Computed values

KGdRu2O6 in P4/mmm
functional: DFT (PBEsol)
remark: doubtful
largest spin moment on one atom: 6.764 μB

Cu4CoSn2S7 in C2
functional: ωB97X
remark: not the ground state
largest spin moment on one atom: 2.554 μB

Mn3FeSn2F12 in C2
functional: SCAN+rVV10
largest spin moment on one atom: 4.602 μB

thortveitite-type manganese pyrovanadate, under biaxial strain of -2.4% in the (001) plane
functional: DFT (PBEsol)
remark: doubtful: it relaxed to a cell whose proportions differ from the given one's by over 8%
largest spin moment on one atom: 3.772 μB
energy relative to the unstrained cell: 6.749 meV/atom
mean in-plane stress, positive in tension: -3.893 GPa
expt.: unstrained Mn2V2O7 (alpha, triclinic, P-1): ordered moment 5.19 μB (single crystal, for Mn, 4 K, single-crystal neutron diffraction refinement)

MgVO3 in #63, under biaxial strain of -2% in the (010) plane
functional: r2SCAN meta-GGA
largest spin moment on one atom: 1.022 μB
median energy of the optical transitions: 7.418 eV
energy relative to the unstrained cell: 7.786 meV/atom
mean in-plane stress, positive in tension: -4.396 GPa

NaCuMnSe2 in #8, under biaxial strain of -1.6% in the (001) plane
functional: DFT (PBEsol)
largest spin moment on one atom: 3.777 μB
energy relative to the unstrained cell: 3.302 meV/atom
mean in-plane stress, positive in tension: -1.627 GPa

NaFeCr2O8 in #12
functional: r2SCAN meta-GGA
largest spin moment on one atom: 4.046 μB

RbCoGaF6 in #163
functional: DFT (PBEsol)
largest spin moment on one atom: 2.615 μB
energy relative to the P312 order: -0.023 meV/atom